formula; symmetry; system; theory; result; lab value
CaF2-type cobalt disilicide; -; -1% [001] uniaxial strain; PET-OMat-S (machine-learned potential); V/N 12.8 Å^3/atom; unstrained CoSi2 (Fm-3m): volume 12.87 Å³/atom (diffraction)
purple plague; Fm-3m; fixed PtAl2 cell; r2SCAN; "density of states N(E) averaged over approximately E_F ± 0.2 eV 0.280 states/eV per atom; Fermi-surface average of v_F 11.37 10⁵ m/s"; -